Calculated properties

CaLaP2Rh2 (space group Imm2, orthorhombic), compare: mixture by DFT-PBEsol => V_0 (PBEsol) 19.33 A^3/atom, PBEsol formation energy -1.144 eV per atom
NaNi2O4Zn (space group C2/m, monoclinic), compare: mixture by DFT-PBEsol => V_0 (PBEsol) 9.39 A^3/atom, PBEsol formation energy -1.065 eV per atom, maximum local magnetic moment (PBEsol) 1.30 μB
D03 Ni3Sb, compare: mixture by DFT-PBEsol => V_0 (PBEsol) 12.48 A^3/atom, PBEsol formation energy -0.131 eV per atom [observed: Ni3Sb (Pmmn): volume = 13.02 Å³/atom (diffraction); Ni3Sb (δ, Pmmn): formation enthalpy = -75.3 kJ/mol]
BeBr5LiPd (space group Pm, monoclinic), compare: mixture by DFT-PBEsol => V_0 (PBEsol) 26.32 A^3/atom, PBEsol formation energy -0.856 eV per atom